Computed values

orthorhombic ScAuAl intermetallic (space group Pnma, #62) (ISPIN = 1) was studied in r²SCAN, where its density equals 8.06 g/cm³, its cohesive energy equals 4.50 eV/atom and its states at Fermi level equals 0.52 per eV per atom.
ZnNiF6 (space group R-3) was studied in HSE06, where its calculated least direct gap equals 3.70 eV.
Within PBE, SrGa2Se4 (space group Cccm) is found to have a density of 4.62 g/cm³, an energy above competing phases of -47 meV/atom and a cohesive energy of 3.54 eV/atom.
tetragonal TiV2Mn2 intermetallic (space group P4/nmm, #129) was studied in r²SCAN, where its formation energy equals -0.13 eV/atom.
tetragonal cesium mercury tin selenide Cs2HgSnSe4 (space group I-42m, #121) was studied in the RPA on the volume (on PBEsol's orbitals), where its volume by the RPA equals 32.86 Å³ per atom.
Pd3Au4Sn (space group P4mm) was studied in r²SCAN, where its magnetic moment equals 0.00 μB/atom.
Within r2SCAN fit to orders, monoclinic iron indium chromium sulfide Fe2InCrS6 (space group C2/c, #15) (transition: Néel) is found to have a Curie-Weiss temperature by the fit to orders of -964 K.
monoclinic Zr2O(PO4)2 (space group C2/m, #12) was studied in r²SCAN, where its density equals 3.74 g/cm³, its energy above competing phases equals -28 meV/atom and its cohesive energy equals 6.45 eV/atom.
Within optB86b-vdW, orthorhombic LiOH·H2O (space group Cmc21, #36) is found to have a magnetic moment of 0.00 μB/atom.
tetragonal uranium cobalt arsenide UCoAs2 (space group P4/nmm, #129) was studied in PBE, where its formation energy equals -0.58 eV/atom.
Within r²SCAN, rhombohedral actinium platinum arsenide Ac7Pt4As6 (space group R-3m, #166) is found to have a density of 9.67 g/cm³, an energy above competing phases of 5 meV/atom, a cohesive energy of 5.33 eV/atom and a states at Fermi level of 0.24 per eV per atom.
Within r²SCAN, ThFe3B2 (space group P6/mmm) (remark: the magnetic order is undecided) is found to have a largest atomic moment of 2.19 μB, a magnetisation of 0.00 T, a size of the spin polarisation at Fermi level of 0.0 % and a lead of parallel spins over the best other order of -22 meV per magnetic atom.
vacancy-ordered double perovskite K2TiCl6 (space group Fm-3m) was studied in HSE06, where its calculated least direct gap equals 3.45 eV.
Within PBE, CrVO4-type InPO4 (space group Cmcm) is found to have a bulk modulus of 88 GPa. When it is measured, the bulk modulus is 97 GPa (powder, synchrotron XRD in a diamond anvil cell).
SnI3 (space group R-3) was studied in r2SCAN+rVV10, where its magnetic moment equals 0.00 μB/atom.
trigonal calcium magnesium nitride CaMg2N2 (space group P-3m1, #164) was studied in PBE, where its calculated band gap equals 2.02 eV. Experiment gives it a band gap of 3.2 eV (trigonal P-3m1, powder, 300 K, diffuse reflectance).
trigonal magnesium manganese arsenide MgMn2As2 (space group P-3m1, #164) was studied in r2SCAN+rVV10, where its volume equals 19.3 Å³/atom.
Ba3Al4O9 (space group C2) (temperature: 1200) was studied in PET-MAD, by classical dynamics at 300 K, where its linear thermal expansion at 300 K in dynamics under a universal potential equals 8.9 10⁻⁶/K.
Within r2SCAN+U, monoclinic erbium cobalt protactinium oxide Er2CoPa4O14 (space group C2/m, #12) (remark: 4f levels left out) is found to have a calculated band gap of 3.22 eV.
cubic lithium yttrium antimonide Li3Y3Sb4 (space group I-43d, #220) was studied in HSE06, where its calculated least direct gap equals 0.71 eV.
orthorhombic strontium copper fluoride Sr2CuF6 (space group Cmce, #64) was studied in r²SCAN, where its volume equals 13.3 Å³/atom. In experiments on it, the volume is 14.88 Å³/atom (diffraction).
Within HSE06, AgAlS2 (space group R-3m) is found to have a calculated least direct gap of 2.08 eV. Measurements on AgAlS2 (chalcopyrite, I-42d) find a band gap of 3.13 eV.
Within r²SCAN, cubic beryllium tungsten oxide BeWO4 (space group F-43m, #216) is found to have a volume of 19.9 Å³/atom.
Within PBE, monoclinic calcium lutetium niobium oxide Ca2LuNbO6 (space group P21/c, #14) is found to have a density of 5.64 g/cm³, an energy above competing phases of 2 meV/atom and a cohesive energy of 6.48 eV/atom.